Calculated properties

Sc3Rh3Fe2CoCd3 [Imm2] was studied in PET-OMat-S (machine-learned potential), where its volume equals 16 Å³/atom.

Within r2SCAN+rVV10, ThCdNAs [R-3m] (-1.5% uniaxial strain along [11-20]) is found to have a volume of 21 Å³/atom.

Within optB86b-vdW, RbKI2O6 [Pm] is found to have a volume of 18 Å³/atom.

Experiment gives LiBeN (P21/c) a volume of 8.58 Å³/atom (diffraction). the lithium beryllium nitride LiBeN [P21/c] was studied in PBEsol, where its volume equals 8 Å³/atom.

the Ni-Cu-Ag compound Ni9Cu2Ag [C2/m] was studied in PBEsol (remark: doubtful: it relaxed to a cell whose proportions differ from the given one's by over 8%), where its volume equals 11 Å³/atom.

Sr2NH [R3m] was studied in PBEsol, where its volume equals 19 Å³/atom.

Within optB88-vdW, the Sr-Ir-Cu-Zn compound SrIrCuZn [R3m] is found to have a volume of 22 Å³/atom.

Within BEEF-vdW, Ga5AlN4P2 [P3m1] is found to have a volume of 14 Å³/atom.